According to MACE-MPA-0 (machine-learned potential), the Ta-Mo-Co-Ru compound TaMoCo5Ru (#123) has an elastic tensor component C44 of 152.1 GPa, a VRH Poisson's ratio of 0.286, a longitudinal sound velocity vl (polycrystalline) of 5.997 km/s, an isotropic aggregate VS of 3.286 km/s and a Debye temperature from elastic wave velocities of 471.3 K.
According to DFT (PBEsol), SrB2PbO6 (R-3) has a directional harmonic mean hole mass ⟨1/mh*⟩⁻¹ of 2.333 m_0.
According to RPA@r2SCAN, the scandium indium telluride ScInTe2 (#164) has a ΔHf of -0.96 eV atom⁻¹.
In the lab, PdTi (Pm-3m) at ambient pressure shows a volume of 16.08 Å³/atom (diffraction). At the SevenNet-l3i5 (machine-learned potential) level, the Pd-Ti compound PdTi (#221) (at 16 GPa) shows a volume of 14.7 Å3/atom.
At the rSCAN level, MgZnTe2O8 (#3) shows a ΔHf of -1.60 eV atom⁻¹.
At the DFT-LDA level, the V-Cr-Pt compound VCrPt6 (#187) (remark: doubtful: it includes the strain energy of another functional's geometry) shows a ΔHf of -0.27 eV atom⁻¹.
At the PET-OMat-S (machine-learned potential) level, the lead cadmium sulfide Pb2CdS3 (#71) shows a volume of 25.0 Å3/atom.
According to DFT-LDA, the Ba-Rh-Zn compound BaRh3Zn2 (#191) (-3.6% biaxial strain in the (0001) plane) (remark: doubtful: the average over energy may be far from the value at the Fermi level itself, and can even change the other way) has a density of states within about 0.2 eV of the Fermi energy of 1.121 states/eV per atom.
As measured, MnAlGe (P4/nmm) has a saturation moment per atom of 0.567 μB (Cu2Sb type). At the DFT (PBEsol) level, Cu2Sb-type MnAlGe (P4/nmm) shows a net magnetization of 0.59 μB/atom.
At the PBEsol+DMFT level, chromium(III) nitride (#139) (-1% uniaxial strain along [100]) shows a largest screened d-shell local moment in the paramagnetic phase of 2.664 Bohr magnetons and a largest instantaneous d-shell magnetic moment of 2.915 Bohr magnetons.
According to r2SCAN meta-GGA, CaH2F4 (#70) has a calculated smallest valence-to-conduction band gap at the same k-point of 8.640 eV.
According to DFT-LDA, the strontium magnesium phosphide SrMg2P2 (#139) (on the lattice of BaMg2P2) has an electron band mass of 0.29 m_0.
At the r2SCAN meta-GGA level, In6C3N2 (#166) shows an incompressibility of 114 GPa.
According to DFT-LDA, the titanium tantalum molybdenum oxide TiTa2MoO6 (#146) has a net magnetization of 0.00 μB/atom.
At the HSE06 hybrid DFT level, PbZn4S3Se2 (#44) (remark: doubtful) shows an electron band mass of 0.79 m_0.
At the PET-OMat-S (machine-learned potential) level, Cd3SbI3 (Pm-3m) shows a volume of 34.0 Å3/atom.
According to PBEsol+U, the vanadium molybdenum oxide V2MoO8 (#35) has a directional harmonic mean hole mass ⟨1/mh*⟩⁻¹ of 1.949 m_0.
According to r2SCAN meta-GGA, InAlPSb (#11) (+2% biaxial strain in the (001) plane) has a density of states within about 0.2 eV of the Fermi energy of 0.291 states/eV per atom and an average in-plane normal stress (+ tensile, − compressive) of 1.423 GPa.
At the RPA@r2SCAN level, the Au-Ag compound Au2Ag3 (#166) shows a ΔHf of -0.03 eV atom⁻¹.
At the DFT (PBEsol) level, the Fe-Ir compound FeIr3 (#194) (remark: not the ground state) shows a net magnetization of 0.63 μB/atom.
At the HISS level, Zr2TiCo2Si3 (Cmc21) (+2% biaxial strain in the (001) plane) shows a volume of 14.9 Å3/atom.
At the PET-OMat-S (machine-learned potential) level, the hafnium vanadium oxide Hf3VO8 (#6) (remark: doubtful; without LO-TO splitting) shows a highest optical phonon frequency at Γ of 958 cm^-1.
At the HISS level, the nickel platinum fluoride NiPtF6 (#148) shows an electron band mass of 3.26 m_0.
At the EAM (force field) level, the Ta-Ni compound Ta5Ni (#123) shows a volume of 16.7 Å3/atom.